Simulation summary

At the r2SCAN level, BaCa2Pt (space group Cmcm) shows a states at Fermi level with spin-orbit coupling of 0.53 per eV per atom.
According to r2SCAN, CaCuAs$_2$ (space group No. 62) has a states at the Fermi level per eV per atom of its element (Ca 3d) of 0.27, a states at the Fermi level per eV per atom of its element (Cu 3d) of 0.35, a states at the Fermi level per eV per atom of its element (As 4s) of 0.016 and a states at the Fermi level per eV per atom of its element (As 4p) of 0.63.
According to r2SCAN+rVV10, Rb$_3$Dy$_3$NpS$_8$ (space group No. 166) (remark: 4f levels left out) has an energy above hull of 4 meV/atom, a density of 4.79 g/cm³, a net moment without 4f moments of 0.00 μB per formula unit and a formation energy with spin-orbit coupling of -2.114 eV/atom.
According to r2SCAN+rVV10 shifted to the HSE06 gap, Ba$_2$SrAl$_2$P$_4$ (space group No. 12) has a refractive index at 589 nm (along b) of 3.11, a refractive index at 589 nm (at 30° from a) of 3.18 and a refractive index at 589 nm (at 51° from c) of 3.41.
According to r2SCAN+U shifted to the HSE06 gap, Mn$_5$(AsO$_4$)$_3$Cl (space group No. 176) has an onset of direct absorption at 1 per μm of 4.27 eV, a calculated onset above band gap of 0.78 eV, an onset of direct absorption at 10 per μm of 5.59 eV, a direct absorption at 589 nm of 0.00 per μm and an efficiency of an ideal solar cell 0.5 μm thick by direct absorption of 0.2 %.
According to r2SCAN+rVV10, ordered Rb$_{0.5}$Na$_{0.5}$LaBr$_4$ (space group No. 10) has a mean Bader basin volume (Rb) of 28.1 Å³, a mean Bader basin volume (Na) of 10.1 Å³, a mean Bader basin volume (La) of 22.2 Å³ and a mean Bader basin volume (Br) of 44.0 Å³.
According to r2SCAN, LiSn$_2$SeS$_3$ (space group No. 166) has a field gradient Vzz (Li) of 0.07 ×10²¹ V/m², a field gradient's asymmetry (Li) of 0.00, a quadrupole coupling size (Li) of 0.070 MHz, a highest NQR line (Li) of 0.035 MHz, a field gradient Vzz (Se) of -6.70 ×10²¹ V/m² and a field gradient's asymmetry (Se) of 0.00.
According to r2SCAN, Li$_2$ZnH$_4$ (space group No. 62) has an electrons per atom (filled shells, Zn 3d) of 10, a band centre from the valence band top (filled shells, Zn 3d) of -5.52 eV, an electrons per atom (filled shells, H 1s) of 1.6 and a band centre from the valence band top (filled shells, H 1s) of -2.28 eV.
According to r2SCAN+rVV10, C$_{14}$H$_{18}$O$_{10}$S$_2$ (space group No. 2) has a mean Bader charge (C) of 0.43 e, a mean Bader charge (H) of 0.22 e, a mean Bader charge (O) of -1.25 e and a mean Bader charge (S) of 1.24 e.
According to r2SCAN, LiCu2F6 (space group P42/mnm) has an energy above hull of 0.0 meV/atom, a cohesive energy of 3.73 eV/atom and a density of 4.35 g/cm³.
At the r2SCAN+rVV10 level, C$_{16}$H$_8$N$_4$ (space group No. 14) shows a volume of 10.0 Å³ per atom. Experimentally, C16H8N4 (P21/c) has a volume of 10.64 Å³/atom (296 K, diffraction).
According to r2SCAN, BaAuGa$_2$ (space group No. 63) has a formation energy of -0.58 eV per atom.